AsBiTl2 (space group I-42d, no. 122), (110) biaxial strain, ε = +1.2% by PBEsol => density of states within about 0.2 eV of the Fermi level 0.182 states/eV per atom, energy relative to the unstrained cell 1.761 meV/atom, mean in-plane stress, positive in tension 0.685 GPa
InNTi2 (space group P6_3/mmc, no. 194), -2.4% [1-100] uniaxial strain by PBEsol+DMFT => largest lasting moment of a d shell in the paramagnet 0.112 μB, largest instantaneous moment of a d shell 1.562 μB, mass enhancement of the quasiparticles 1.200
Gd2Rh3Al (space group R-3m), at 7.5 GPa by r2SCAN => magnetic moment 2.38 μB/atom
As4CoFe4 (space group I4/m, no. 87) by MACE-MPA-0 (machine-learned potential) => formation energy -0.13 eV/atom
CGe6Si3 (space group I-4m2, no. 119) by r2SCAN => lattice constant a 3.808 Å, lattice constant c 27.04 Å, density 4.506 g/cm³, mean distance to the nearest neighbour 2.310 Å
As2BaMgOSr2 (space group I4mm, no. 107) by DD-r²SCANH => calculated band gap 2.02 eV
MnPd2Zn (space group Fm-3m) by PBEsol => density 9.869 g/cm³, mean distance to the nearest neighbour 2.631 Å, lattice constant a 6.075 Å, mean distance from the Zn site to its 8 nearest neighbours 2.631 Å
Ba2CaS4Sr (space group P2/m, no. 10) by LDA (remark: doubtful: it includes the strain energy of another functional's geometry) => formation energy -2.22 eV/atom
RbCdInCl6 (space group P312) by PET-MAD-S 1.6+D3(BJ) (machine-learned potential) => bulk modulus 18 GPa
K6OSe2 (space group P-3m1, no. 164), [1-100]–[0001] shear strain: +3% by HSE06 => onset of strong absorption (10 per μm) 3.858 eV, reflectance at 589 nm 10.16 %, refractive index at 589 nm 1.936, extinction coefficient at 589 nm 0.000, refractive index at 193 nm 1.988, extinction coefficient at 193 nm 1.515
Mg3N3P (space group P6_3/mmc, no. 194), at 1.5 GPa by AM05 => calculated band gap 0.00 eV
Hg2NCl (space group P63/mmc) by PBEsol => hole mass (harmonic mean over directions) 0.944 m_e, shear modulus (Hill average) 9.86 GPa, Young's modulus (Hill average) 28.03 GPa, elastic constant C11 72.63 GPa, elastic constant C12 54.07 GPa
MoMnOsZn (space group F-43m) by PBEsol => magnetic moment 0.23 μB/atom
CoNaP2V (space group I-4m2, no. 119) by r2SCAN => density of states within about 0.2 eV of the Fermi level 0.479 states/eV per atom, spin polarisation near the Fermi level 11.38 %, largest spin moment on one atom 0.962 μB
InTe (space group Pm-3m), at 3 GPa by r2SCAN => calculated band gap 0.00 eV [experiment: InTe (tetragonal TlSe-type, I4/mcm) at ambient pressure: band gap 0.4 eV (77 K, scanning tunnelling spectroscopy)]
InScSnTe4, sheet by HSEsol (remark: doubtful) => electron affinity 4.78 eV
NaNbWO6 (space group P-421m), -1% biaxial strain in the (001) plane by PET-MAD-S 1.6 (machine-learned potential) => energy relative to the unstrained cell 1.986 meV/atom, mean in-plane stress, positive in tension -2.583 GPa
BiIn2S4 (space group Imma, no. 74), +4.5% [010] uniaxial strain by r2SCAN (remark: doubtful: the average over energy may be far from the value at the Fermi level itself, and can even change the other way) => density of states within about 0.4 eV of the Fermi level 0.256 states/eV per atom
AlBi2O6Ru (space group R-3m, no. 166), at the lattice parameters of Bi2RuFeO6 by PBEsol+U => calculated band gap 0.00 eV
Ir2Mn (space group Cmcm, no. 63) by PBEsol (remark: not the ground state; doubtful) => formation energy -0.15 eV/atom
Ag2GeSiTe4 (space group Fmm2, no. 42), +1% [001] uniaxial strain by HSE06 => calculated smallest direct gap 0.671 eV
MgN2V (space group P6_3/mmc, no. 194) by PET-OMat-S (machine-learned potential) => shear modulus (Hill average) 139.2 GPa, Young's modulus (Hill average) 344.0 GPa, elastic constant C11 433.4 GPa, elastic constant C12 150.4 GPa, elastic constant C13 74.34 GPa, elastic constant C33 488.6 GPa
AuNi5Pt4 (space group P4/mmm, no. 123) by PBEsol+DMFT => largest lasting moment of a d shell in the paramagnet 0.349 μB, largest instantaneous moment of a d shell 1.067 μB, mass enhancement of the quasiparticles 1.756
La2Pd2Sn (space group P4/mbm) by PBEsol => bulk modulus 84 GPa
Cd4S2SeTe (space group C2, no. 5) by PBEsol => volume 27.8 Å³/atom
BaLaMg2 (space group Fm-3m, no. 225), at the lattice parameters of CaMg2La by PBEsol => mean distance to the nearest neighbour 3.393 Å, mean distance from the Ba site to its 8 nearest neighbours 3.393 Å
PbSiO4 (space group F-43m), on the lattice of SnSiO4 by GW (G₀W₀@HSE06) => calculated band gap 5.60 eV
Ba2MnO6V (space group Fm-3m, no. 225), at 10 GPa by PBEsol => volume 11.1 Å³/atom
CSc3Zn (space group Cmcm, no. 63) by r2SCAN => density 3.906 g/cm³, mean distance to the nearest neighbour 2.413 Å, lattice constant a 3.347 Å, lattice constant b 12.02 Å, lattice constant c 8.976 Å, mean distance from the C site to its 6 nearest neighbours 2.286 Å
Al2SSe (space group P-6m2, no. 187) by LDA => electron effective mass 0.48 m_e
RhV (space group Cmmm, no. 65), (001) biaxial strain, ε = -3% by PET-OMat-S (machine-learned potential) => volume 13.3 Å³/atom [experiment: unstrained RhV (P4/mmm): volume 13.58 Å³/atom (diffraction)]
Pb2SSe7Sn6 (space group Cm, no. 8), (010) biaxial strain, ε = +1% by r²SCAN+rVV10 => volume 27.3 Å³/atom